First-principles data

- rhombohedral Al1 Ga2 In1 O6 (R3): DFT (LDA) mean atomic volume 9.9 Å³/atom
- monoclinic S2 Se1 Te1 Zr2 (Pm): PBE+D3(BJ) mean atomic volume 24.4 Å³/atom
- In4Al3GaS4Se4 (Pm): MACE-MPA-0+D3(BJ) (machine-learned potential) mean atomic volume 25.7 Å³/atom
- rutile-type IrO2: SevenNet-0 (machine-learned potential) mean atomic volume 11.0 Å³/atom; vs experiment: volume = 10.68 Å³/atom (diffraction)
- monoclinic Ge3 Si2 Sn3 (Cm): SCAN mean atomic volume 26.4 Å³/atom
- orthorhombic Ag6 Al1 Sb1 (Pmm2): PET-MAD-S 1.6 (machine-learned potential) mean atomic volume 18.1 Å³/atom
- pyrochlore Lu2Zr2O7 (Fd-3m): SevenNet-l3i5 (machine-learned potential) mean atomic volume 13.0 Å³/atom
- rhombohedral Al1 As1 In1 P1 (R3m): PET-OMat-S (machine-learned potential) mean atomic volume 24.9 Å³/atom
- tetragonal In4 K1 Na3 Te8 (P422): PET-OMAD-S (machine-learned potential) mean atomic volume 30.8 Å³/atom
- rhombohedral Hf1 Mg1 O3 (R3c): DFT-PBE mean atomic volume 11.8 Å³/atom
- tetragonal Hf2 O8 Si1 Ti1 (I-4m2): DFT-PBE mean atomic volume 11.6 Å³/atom
- cubic Mn (Fm-3m): DFT-PBEsol mean atomic volume 10.4 Å³/atom; vs experiment: Mn (I-43m): volume = 12.20 Å³/atom (diffraction)
- Ge2BiSbSe5 (Cm): DFT-PBEsol mean atomic volume 26.2 Å³/atom
- monoclinic As1 Ga4 N3 (Cm): DFT-PBEsol mean atomic volume 13.8 Å³/atom
- monoclinic Al1 As1 Ga4 P4 (Cm): DFT (LDA) mean atomic volume 20.2 Å³/atom
- Ga3PAs2 (P63mc): PET-OMat-S+D3(BJ) (machine-learned potential) mean atomic volume 22.0 Å³/atom
- K2PtCl6-type Rb2WCl6: DFT-PBEsol mean atomic volume 26.5 Å³/atom; vs experiment: volume = 27.42 Å³/atom (293 K, diffraction)
- SnGeSi2O8 (P1): MACE-MPA-0 (machine-learned potential) mean atomic volume 17.7 Å³/atom
- cubic Br3 Cl1 Na4 (Pm-3m): DFT-PBEsol mean atomic volume 24.9 Å³/atom
- orthorhombic O3 Pd1 Sr2 (Immm): DFT-PBE mean atomic volume 15.5 Å³/atom; vs experiment: volume = 15.05 Å³/atom (diffraction)
- tetragonal Al1 N2 Sc1 (P-4m2): DFT-PBEsol mean atomic volume 12.3 Å³/atom
- Sn2S3Se (Cm): PET-OMAD-S+D3(BJ) (machine-learned potential) mean atomic volume 21.7 Å³/atom
- W2Mo3S3Se7 (Cm): rVV10 mean atomic volume 20.5 Å³/atom
- triclinic Ba4 Ge1 O12 Si3 (P1): DFT-PBEsol mean atomic volume 16.1 Å³/atom
- trigonal Al3 Cu2 (P-3m1): DFT-PBE mean atomic volume 15.1 Å³/atom
- Pt: SCAN mean atomic volume 14.9 Å³/atom; vs experiment: volume = 15.08 Å³/atom (diffraction)
- cubic O2 Pb1 Sn1 Sr6 (Fm-3m): PBE+D3(BJ) mean atomic volume 27.0 Å³/atom
- triclinic Ge1 O6 Si1 Sn1 (P1): DFT-r2SCAN mean atomic volume 14.4 Å³/atom
- trigonal Al2 Ca1 Si2 (P-3m1): MACE-MPA-0 (machine-learned potential) mean atomic volume 21.0 Å³/atom; vs experiment: volume = 21.11 Å³/atom (diffraction)
- tetragonal C1 N2 Nb2 V1 (I4/mmm): DFT-PBE mean atomic volume 10.5 Å³/atom
- hexagonal InGaO3: DFT-PBEsol mean atomic volume 11.6 Å³/atom; vs experiment: volume = 11.42 Å³/atom (diffraction)
- tetragonal Br1 Cl1 Cs2 (P4/mmm): DFT-PBEsol mean atomic volume 36.0 Å³/atom